Simulation summary

crystal & space group & case & theory & remark & result & observed \\
\hline
BeZnTe$_2$ & Pmn2$_1$ & - & SG4 & - & ε(0) 10.1 & - \\
Mn$_2$Ge & P6$_3$/mmc & - & r2SCAN+SOC & - & total magnetic moment per atom 2.15 μB per atom & - \\
Ca$_3$Hf$_2$ZrO$_9$ & Cmmm & - & DFT (PBEsol) & doubtful & direction-averaged hole mass m$_h$ (harmonic mean) 1.329 mₑ & - \\
Cs3Au2I & Immm & - & DFT (r2SCAN) & - & V/N 52.0 A^3/atom & - \\
GdAuZn$_2$Ga & I-4m2 & - & PBEsol+SOC & - & density of electronic states g(E) within roughly 0.2 eV on either side of the Fermi level 0.620 states/eV per atom; maximum site-projected spin moment 6.771 μ_B; maximum absolute m$_{orb}$ over all atomic sites 0.082 μ_B & - \\
TiNbP$_2$ & P-3m1 & constrained to the TiWP$_2$ lattice & DFT (PBEsol) & - & frequency of the lowest Γ-point optical mode (negative values denote imaginary frequencies) 226.5 1/cm; phonon contribution to the basal-plane electrical resistivity at 300 K 26.18 μΩ-cm; phonon resistivity ρ$_{ph}$ parallel to c at T = 300 K 23.03 μΩ-cm; EPC constant λ 0.449; mean free path l$_e$ of conduction electrons at 300 K 4.838 nm & - \\
MgBe2Se3 & Cc & - & DFT (r2SCAN) & - & V/N 19.9 A^3/atom & - \\
M-type LuTaO4 & C2/c & - & DFT (LDA) & - & V/N 11.3 A^3/atom & LuTaO4 (P2/c): volume 11.92 Å³/atom (diffraction) \\
Mg$_2$BeS$_3$ & Cc & applied [010]–[001] shear of +3% & PBEsol0 & - & calculated bandgap 4.92 eV & - \\
ordered Ga$_{0.75}$Al$_{0.25}$P$_{0.5}$Sb$_{0.5}$ & Cmm2 & - & DFT (LDA) & - & V/N 23.7 A^3/atom & - \\
MoSi$_2$ & P4/mmm & - & DFT (PBEsol) & - & V/N 15.6 A^3/atom & MoSi2 (I4/mmm): volume 13.42 Å³/atom (diffraction) \\
MgCu$_2$In & P4/mmm & - & DFT (PBEsol) & - & calculated bandgap 0.00 eV & - \\
GaAl$_2$SbP$_2$ & Cm & - & revTPSS & doubtful: it includes the strain energy of another functional's geometry & ΔE$_f$ -0.33 eV atom⁻¹ & - \\
KB$_3$S$_5$ & P1 & uniaxial [010] strain of -2.4% & MACE-MPA-0 (machine-learned potential) & without LO-TO splitting & highest phonon wavenumber at q = 0 (without LO–TO splitting) 864 1/cm & - \\
CuIn & P6$_3$/mmc & uniaxial [1-100] strain of +3% & rMS-RPBEl & - & density of electronic states g(E) within roughly 0.2 eV on either side of the Fermi level 0.424 states/eV per atom; ⟨v$_F$⟩ 10.51 10⁵ m/s; strain energy per atom 1.747 meV per atom; longitudinal stress in uniaxial tension (+) or compression (−) 1.242 GPa & - \\
AlScGe2O7 & C2 & - & DFT (r2SCAN) & - & frequency of the lowest Γ-point optical mode (negative values denote imaginary frequencies) 46.82 1/cm; direction-averaged optical dielectric constant 3.476; long-wavelength refractive index n$_∞$ averaged over polarisation directions 1.864 & - \\
Zr2RuGe & P21/m & on the lattice of Zr2CoGe & DFT (r2SCAN) & without LO-TO splitting & highest phonon wavenumber at q = 0 (without LO–TO splitting) 258 1/cm & - \\
zinc-blende CdTe & F-43m & applied [110]–[001] shear of +1.5% & WC & - & calculated minimum direct energy gap 0.485 eV & unstrained CdTe (F-43m): band gap 1.44 eV (298 K) \\
BaY$_2$Ag$_3$ & P4/mmm & - & hybrid DFT (HSE06) & - & ΔE$_f$ -0.27 eV atom⁻¹ & - \\
Na$_3$TeF & Pm-3m & - & MACE-MPA-0 (machine-learned potential) & - & frequency of the lowest Γ-point optical mode (negative values denote imaginary frequencies) 114.7 1/cm & - \\
Ag$_2$ZnSiS$_3$Se & Cm & - & DFT (LDA) & doubtful & direction-averaged hole mass m$_h$ (harmonic mean) 0.775 mₑ & - \\
WCu$_2$ & P6/mmm & - & BEEF-vdW & - & ΔE$_f$ 0.42 eV atom⁻¹ & - \\
AuAsO2 & P21/m & - & DFT (r2SCAN) & - & V/N 15.7 A^3/atom & - \\
NbRhSn half-Heusler & - & - & DFT (PBEsol) & - & V/N 19.1 A^3/atom & volume 19.21 Å³/atom (diffraction) \\
CaMgYZn & P4mm & - & DFT (r2SCAN) & - & V/N 26.4 A^3/atom & - \\
LaFe$_2$Al & R-3m & - & DFT (PBEsol) & - & ΔE$_f$ -0.12 eV atom⁻¹ & - \\
FeMn$_4$ & I4/m & pressurized to 4 GPa & PET-OMat-S (machine-learned potential) & - & frequency of the highest optical mode at Γ in the computed cell 287.2 1/cm & - \\
4H-Ag & - & - & EAM (force field) & without LO-TO splitting & highest phonon wavenumber at q = 0 (without LO–TO splitting) 171 1/cm & - \\
TiV$_2$O$_4$ & Imma & - & hybrid DFT (HSE06) & - & ΔE$_f$ -2.86 eV atom⁻¹ & - \\
V$_2$Al & Cmcm & pressurized to 3 GPa & DFT (r2SCAN) & - & V/N 13.6 A^3/atom & - \\
Ba2ZrTiO6 & Fm-3m & - & DFT (PBEsol) & - & calculated bandgap 2.37 eV & Ba2ZrTiO6 (alloy, Pm-3m): band gap 3.3 eV (diffuse reflectance) \\
Li2MgCdBiSb & Pmm2 & +3.6% shear strain between [001] and [100] & hybrid DFT (HSE06) & - & calculated bandgap 0.87 eV & - \\